{"formula": "NaMnF4", "sg": "C2/m", "case": "compare: structure", "xc": "LDA against the same structure", "LDA energy relative to the lower-energy structure reported for its trial [meV per atom]": 24}
{"formula": "monoclinic Li2Mn2Hg13O3", "sg": "C2/m, monoclinic", "xc": "DFT-r2SCAN", "atomic volume [Å^3/atom]": 20}
{"formula": "orthorhombic LiCrHfO4", "sg": "Imma, orthorhombic", "xc": "DFT-r2SCAN", "mass density [g cm⁻³]": 6.33, "decomposition energy (negative if stable) [meV per atom]": 92, "E_coh [eV/atom]": 6.18}
{"formula": "orthorhombic perovskite NaCoF3", "xc": "r²SCAN+U", "maximum magnetic moment on an individual atom [μB]": 2.64, "saturation magnetic polarisation Js [T]": 0.00, "min(E_non-FM) − EFM [meV per magnetic atom]": -30, "experiment": "ordered moment 2.89 μB (for Co, 4 K, powder neutron diffraction)"}
{"formula": "tetragonal CoNiAl2", "sg": "P4/mmm, tetragonal", "xc": "DFT-r2SCAN", "E_f [eV/atom]": -0.6}
{"formula": "tetragonal Y2CoAl4Si2", "sg": "I4/mmm, tetragonal", "xc": "DFT-r2SCAN", "mass density [g cm⁻³]": 4.13, "decomposition energy (negative if stable) [meV per atom]": -40, "E_coh [eV/atom]": 4.71, "DOS at the Fermi level [per eV per atom]": 0.22}
{"formula": "orthorhombic NaReO4", "sg": "Cmcm, orthorhombic", "xc": "DFT-PBE", "E_f [eV/atom]": -1.9, "experiment": "NaReO4 (I41/a): formation enthalpy -249.4 kcal/mol (298 K)"}
{"formula": "tetragonal Ca4AgZn4", "sg": "I4/mmm, tetragonal", "xc": "DFT-r2SCAN", "E_f [eV/atom]": -0.2}